Simulation summary

Q: What does DFT-r2SCAN give for MgTm₂C (space group R3̄m)?
A: The shear elastic modulus is 37 GPa and the Young modulus is 92 GPa.

Task: estimate the r2SCAN+D4 result for ordered Sb₂Te₁.₅S₁.₅ (space group R3m).
Answer: shear elastic modulus 17 GPa and Young modulus 43 GPa

Q: What does r2SCAN+U give for CuK₄TeO₆ (space group P1̄)?
A: The shear elastic modulus is 29 GPa and the Young modulus is 73 GPa.

Q: What does r2SCAN+rVV10 give for BiLa₄Te₇ (space group P4̄2m)?
A: The shear elastic modulus is 31 GPa and the Young modulus is 78 GPa.

In experiments on CrB2 (P6/mmm), the shear modulus is 175 GPa (single crystal, 300 K, rectangular parallelepiped resonance) and the Young's modulus is 540 GPa.
Task: estimate the DFT-r2SCAN result for chromium diboride (space group R3̄m).
Answer: shear elastic modulus 251 GPa and Young modulus 582 GPa

Q: What does DFT-r2SCAN give for SnAlV₆ (space group Pm3̄)?
A: The shear elastic modulus is 67 GPa and the Young modulus is 170 GPa.

Q: What does DFT-r2SCAN give for hafnium lead carbide MAX phase?
A: The shear elastic modulus is 83 GPa and the Young modulus is 207 GPa.

Q: What does r2SCAN+rVV10 give for Mg₅SbI₄ (space group I4/m)?
A: The shear elastic modulus is 7 GPa and the Young modulus is 20 GPa.

Q: What does DFT-r2SCAN give for Rh₆CaB₄ (space group P6/mmm)?
A: The shear elastic modulus is 93.7 GPa and the Young modulus is 243 GPa.

Q: What does DFT-r2SCAN give for Zr8O3N (space group C2/m)?
A: The shear elastic modulus is 100 GPa and the Young modulus is 252 GPa.

Task: estimate the r2SCAN+rVV10 result for In₃SbSe₂ (space group I4/mmm).
Answer: shear elastic modulus 29 GPa and Young modulus 74 GPa

Q: What does DFT-r2SCAN give for WY₆O₁₂ (space group R3̄)?
A: The shear elastic modulus is 73 GPa and the Young modulus is 190 GPa.

Task: estimate the DFT-r2SCAN result for InRhSc₄ (space group F4̄3m).
Answer: shear elastic modulus 37 GPa and Young modulus 97 GPa

Task: estimate the r2SCAN+U result for V₅CuO₁₂ (space group C2).
Answer: shear elastic modulus 33 GPa and Young modulus 86 GPa

Task: estimate the DFT-r2SCAN result for Sc₆Sb₅Se (space group C2/m).
Answer: shear elastic modulus 44 GPa and Young modulus 110 GPa

Q: What does r2SCAN+D4 give for silicon telluride (space group P3̄1m)?
A: The shear elastic modulus is 14 GPa and the Young modulus is 37 GPa.

Q: What does r2SCAN+U give for FeCuO₃ (space group R3̄)?
A: The shear elastic modulus is 92 GPa and the Young modulus is 241 GPa.

Task: estimate the r2SCAN+rVV10 result for Fe5Sn (space group P-3m1).
Answer: shear elastic modulus 58 GPa and Young modulus 155 GPa

Task: estimate the DFT-r2SCAN result for Y4NiGa3 (space group Pmm2).
Answer: shear elastic modulus 33 GPa and Young modulus 85 GPa

Q: What does DFT-r2SCAN give for Cu₃Sc (space group Pmmn)?
A: The shear elastic modulus is 40 GPa and the Young modulus is 107 GPa.

Q: What does r2SCAN+rVV10 give for AgTmTe₂ (space group P3̄m1)?
A: The shear elastic modulus is 22 GPa and the Young modulus is 59 GPa.

Q: What does DFT-PBEsol give for rhombohedral nickel carbide?
A: The shear elastic modulus is 75 GPa and the Young modulus is 203 GPa.

Q: What does DFT-r2SCAN give for ZnLa₂BaO₅ (space group I4/mcm)?
A: The shear elastic modulus is 59 GPa and the Young modulus is 152 GPa.

Task: estimate the DFT-r2SCAN result for Co₅Fe₂Ge (space group Pbam).
Answer: shear elastic modulus 70 GPa and Young modulus 188 GPa